{"compound": "Pt3GaGe5", "space_group": "Imm2, #44", "system": "(031)-oriented surface", "method": "r2SCAN", "γ_surf [J m⁻²]": 0.71}
{"compound": "Al2W3N6", "space_group": "P6322, #182", "method": "r2SCAN", "formation enthalpy [eV/atom]": -0.96}
{"compound": "RbClO4", "space_group": "P-3m1", "system": "(10-10) surface", "method": "band alignment in G0W0 (on r2SCAN's bands)", "remark": "about 1.0 eV less on a face of like energy; the crystal distorts in a learned potential", "ionisation energy of the most stable surface (G₀W₀) [eV]": 10.30, "G0W0 electron affinity of the most stable surface [eV]": 0.23}
{"compound": "Mg2ZrN2", "space_group": "P-3m1, #164", "method": "r2SCAN+rVV10", "mass per unit volume [g/cc]": 4.11, "formation energy with respect to competing phases [meV atom⁻¹]": 96, "atomization energy per atom [eV/atom]": 5.08, "DOS at the Fermi level [per eV per atom]": 0.24}
{"compound": "Ni2As", "space_group": "Cmc21, #36", "method": "r2SCAN", "mass per unit volume [g/cc]": 8.72, "formation energy with respect to competing phases [meV atom⁻¹]": 10, "atomization energy per atom [eV/atom]": 4.30, "DOS at the Fermi level [per eV per atom]": 0.34}
{"compound": "La3Bi5O12", "space_group": "I-43m", "method": "r2SCAN", "magnetic moment per atom [Bohr magnetons per atom]": 0.00}
{"compound": "CsVTeO6", "space_group": "Ima2, #46", "system": "(100)-oriented surface", "method": "r2SCAN", "γ_surf [J m⁻²]": 0.91}
{"compound": "V2SiO4", "space_group": "Fd-3m", "method": "r2SCAN", "largest local moment [μ_B]": 2.05, "μ0M [T]": 0.00, "energy gain of the FM state over the most stable alternative spin configuration [meV per magnetic atom]": -445}
{"compound": "full-Heusler Pd2TiSn", "system": "(331)-oriented surface", "method": "r2SCAN", "γ_surf [J m⁻²]": 1.41}
{"compound": "Cs2HgInBi2", "space_group": "Ibam, #72", "method": "r2SCAN+rVV10", "area-averaged γ of the equilibrium crystal shape (ECS) [J m⁻²]": 0.26, "fraction of the Wulff shape covered by the predominant {hkl} family [%]": 50, "flatness of the equilibrium crystal shape": 1.99, "Wulff shape elongation": 1.15, "equilibrium crystal shape (ECS) sphericity Ψ": 0.82, "nanoparticle formation energy (size 5 nm) [eV/atom]": -0.339}
{"compound": "ZrVSi", "space_group": "P4/nmm, #129", "method": "r2SCAN", "remark": "the magnetic order is undecided", "magnetic moment per atom [Bohr magnetons per atom]": 0.00}
{"compound": "HfON", "space_group": "P-3m1, #164", "method": "r2SCAN", "mean atomic volume [A^3/atom]": 11.3}
{"compound": "Rb3Mg2Cl7", "space_group": "I4/mmm, #139", "method": "HSE06", "computed VBM–CBM gap [eV]": 6.16}
{"compound": "AlHf8Ge14O44(AsO4)", "space_group": "P1, #1", "system": "spin-unpolarized", "method": "r2SCAN", "mass per unit volume [g/cc]": 5.46, "atomization energy per atom [eV/atom]": 5.88}
{"compound": "Sn4SbTe2", "space_group": "R-3m, #166", "method": "r2SCAN", "bulk modulus K [GPa]": 38}
{"compound": "GeS", "space_group": "P21/m, #11", "method": "r2SCAN+rVV10", "magnetic moment per atom [Bohr magnetons per atom]": 0.00}
{"compound": "Pd9As8", "space_group": "Fm-3m, #225", "method": "r2SCAN+rVV10", "mean atomic volume [A^3/atom]": 19.3}
{"compound": "HoSeCl", "space_group": "Pmmn", "system": "Ca on Ho's site", "method": "the study of a defect (r2SCAN+rVV10, against HSE06's band edges, with one trapped carrier's self-interaction removed)", "dopant formation energy at mid-gap [eV]": 0.30}
{"compound": "NaCa15Y31GeO64", "space_group": "Cm, #8", "method": "HSE06", "computed VBM–CBM gap [eV]": 5.24}
{"compound": "Sc(SH)S", "space_group": "I41md, #109", "system": "(110)-oriented surface", "method": "r2SCAN", "valence band maximum below the vacuum level [eV]": 6.46}
{"compound": "Sr3Al2Ge3O12", "space_group": "Ia-3d, #230", "system": "Ru_i", "method": "r2SCAN, against HSE06's band edges", "donor transition level below the conduction band minimum [eV]": 1.76, "acceptor CTL w.r.t. VBM [eV]": 4.67, "deepest defect level measured from the nearest band edge [eV]": 2.35}
{"compound": "K2NiS2", "space_group": "Immm, #71", "method": "r2SCAN", "shear modulus G [GPa]": 21, "Young's modulus [GPa]": 54}
{"compound": "Sr6ZrO8", "space_group": "Fm-3m, #225", "system": "(111)-oriented surface", "method": "r2SCAN", "γ_surf [J m⁻²]": 1.24}
{"compound": "Pd2B", "space_group": "Pnnm", "method": "r2SCAN", "mean atomic volume [A^3/atom]": 12.7, "measured": "volume = 12.47 Å³/atom (diffraction)"}
{"compound": "Ag8CrV7F48", "space_group": "C2/m", "method": "r2SCAN", "formation enthalpy [eV/atom]": -2.50}
{"compound": "Cu11Mg2BeInSn5Te20", "space_group": "I-4", "method": "r2SCAN+rVV10", "mass per unit volume [g/cc]": 5.83, "formation energy with respect to competing phases [meV atom⁻¹]": 28, "atomization energy per atom [eV/atom]": 3.33, "DOS at the Fermi level [per eV per atom]": 0.05}
{"compound": "Zr3Al2N", "space_group": "P4132, #213", "method": "r2SCAN", "remark": "the magnetic order is undecided", "magnetic moment per atom [Bohr magnetons per atom]": 0.09}
{"compound": "ReIr3", "space_group": "P63/mmc, #194", "system": "(20-21)-oriented surface", "method": "r2SCAN", "γ_surf [J m⁻²]": 2.96}
{"compound": "Ba7Ag2Bi", "space_group": "Cmc21, #36", "method": "r2SCAN+rVV10", "mass per unit volume [g/cc]": 4.93, "formation energy with respect to competing phases [meV atom⁻¹]": 30, "atomization energy per atom [eV/atom]": 2.82, "DOS at the Fermi level [per eV per atom]": 0.66}
{"compound": "Be2Sn3Se3S3Cl4", "space_group": "P2/m, #10", "system": "(011)-oriented surface", "method": "r2SCAN", "remark": "perhaps lowered by a distortion", "γ_surf [J m⁻²]": 0.19}
{"compound": "Ni9SiTe2", "space_group": "P4mm, #99", "system": "(001)-oriented surface, slab: large", "method": "the study of adsorption in BEEF-vdW (on RPBE's structures)", "BEEF-vdW ensemble uncertainty in the H adsorption energy [eV]": 0.09, "Bayesian error estimate for the CO adsorption energy (BEEF-vdW) [eV]": 0.04, "BEEF-vdW ensemble uncertainty in the adsorption energy difference between H and CO [eV]": 0.09}
{"compound": "Ca4GeSe5", "space_group": "P21/m, #11", "method": "r2SCAN", "mass per unit volume [g/cc]": 4.06, "formation energy with respect to competing phases [meV atom⁻¹]": 30, "atomization energy per atom [eV/atom]": 4.37}